{"formula": "BaSr3Sn4O8", "sg": "P1", "xc": "DFT-PBEsol", "average volume per atom [A^3/atom]": 17.6}
{"formula": "ordered Si0.375Ge0.625", "sg": "P-43m, #215", "xc": "DFT-PBEsol", "average volume per atom [A^3/atom]": 21.8}
{"formula": "4H-zinc monosulfide", "xc": "MACE-MPA-0 (machine-learned potential)", "average volume per atom [A^3/atom]": 20.2, "expt.": "volume 19.81 Å³/atom (4-layer polytype, diffraction)"}
{"formula": "zinc-blende aluminum monophosphide", "sg": "F-43m, #216", "xc": "PET-MAD-S 1.6+D3(BJ) (machine-learned potential)", "average volume per atom [A^3/atom]": 20.2}
{"formula": "cubic strontium difluoride", "xc": "DFT-r2SCAN", "average volume per atom [A^3/atom]": 16.2, "expt.": "volume 15.54 Å³/atom (diffraction)"}
{"formula": "Rh1 Ru1", "sg": "R-3m, #166", "xc": "DFT-PBEsol", "average volume per atom [A^3/atom]": 13.4}
{"formula": "chromium thiobromide (CrSBr)", "sg": "Pmmn, #59", "xc": "DFT (LDA)", "average volume per atom [A^3/atom]": 20.9}
{"formula": "monoclinic ZrO2", "sg": "P21/c", "xc": "DFT-r2SCAN", "average volume per atom [A^3/atom]": 11.8, "expt.": "volume 11.74 Å³/atom (diffraction)"}
{"formula": "cubic cadmium(II) telluride", "sg": "F-43m, #216", "xc": "MACE-MPA-0 (machine-learned potential)", "average volume per atom [A^3/atom]": 36.8, "expt.": "volume 34.01 Å³/atom (diffraction)"}
{"formula": "Fe2 Ni1 Ru1", "sg": "P4/mmm, #123", "xc": "SevenNet-l3i5 (machine-learned potential)", "average volume per atom [A^3/atom]": 12.1}
{"formula": "C3 Ta1 W2", "sg": "Pm, #6", "xc": "DFT-r2SCAN", "average volume per atom [A^3/atom]": 10.8}
{"formula": "Ta4CN", "sg": "P21/m", "xc": "DFT-r2SCAN", "average volume per atom [A^3/atom]": 13.6}